Compound	Space group	System	Theory	Remark	Result	measured
silicon(IV) oxide	P6322, no. 182	-	SevenNet-0+D3(BJ) (machine-learned potential)	without LO-TO splitting	highest optical phonon frequency at Γ 1231 1/cm	SiO2 (P42/mnm): highest zone-centre phonon 966.2 cm⁻¹ (Raman)
GeSiN2O	Cm	+1.2% uniaxial strain along [001]	RPBE	-	computed E_g 3.6 eV	-
Si5GeN8	Pm, no. 6	+3% (001) biaxial strain	GFN1-xTB (tight binding)	-	m_e* 1.04 mₑ	-
GeSb2S4	-	ultrathin sheet, biaxial in-plane strain ε = +0.5%	PET-MAD-S 1.6 (machine-learned potential)	-	energy relative to the unstrained structure 0.242 meV/atom; average in-plane stress σ_2D (+ tensile, − compressive) 0.414 N/m	-
AuMnSb	P4/nmm, no. 129	-	DFT-PBEsol	not the ground state	E_form 0.3 eV per atom	-
ZnCs4PAs	R3m, no. 160	-	DFT-PBEsol	-	m_e* 0.27 mₑ	-
MoVSe3Te	P3m1, no. 156	-	DFT (LDA)	-	DOS within ~0.2 eV of E_F 0.462 states/eV per atom; spin polarization P close to the Fermi level -26.95 %; largest local spin magnetic moment μ_spin 0.573 μB	-
In2GaAs2Sb	P-3m1	-1.6% biaxial strain in the (0001) plane	DFT-PBE	-	atomic volume 24 Å^3/atom	-
δ′-NbN	P63/mmc	at 5 GPa	DFT-PBE	-	atomic volume 11 Å^3/atom	NbN (P63/mmc) at ambient pressure: volume 10.55 Å³/atom (diffraction)
TaRuO4	Cmmm, no. 65	-	SevenNet-l3i5 (machine-learned potential)	-	atomic volume 11 Å^3/atom	-
BiSnSbS4	-	sheet	DFT-r2SCAN	doubtful	conduction band minimum below the vacuum level 5.1 eV	-
TiTaAlC	P-3m1	P-3m1 order with 17% unlike pairs	DFT-PBEsol	-	ρ 8.010 g/cm^3; nearest-neighbor distance averaged over all atoms 2.307 Å; unit-cell edge length a 3.049 Å; c-axis length 27.59 Å	-
CdPbS2O6	Pm, no. 6	-	HSE06@PBE	-	computed E_g 3.8 eV	-
2H-TaS2	P63/mmc	-	DFT (LDA)	-	atomic volume 18 Å^3/atom	volume 19.18 Å³/atom (diffraction)
HfTa2TiSi4	Pmmm	-	DFT-PBEsol	-	atomic volume 15 Å^3/atom	-
In2ClI	Amm2	+3.6% biaxial strain in the (001) plane	DFT (LDA)	-	directionally averaged hole effective mass (harmonic mean) 0.267 mₑ; energy relative to the unstrained structure 9.906 meV/atom; direction-averaged in-plane stress σ_ip (positive for tension) 1.380 GPa	-